First-principles data

hafnia [#205] was studied in OFR2, where its mean atomic volume equals 11.2 Å³ per atom. Experimentally, HfO2 (P21/c) has a volume of 11.53 Å³/atom (diffraction).
V4WRu [#123] was studied in MACE-MPA-0 (machine-learned potential), where its E_f equals -0.21 eV per atom.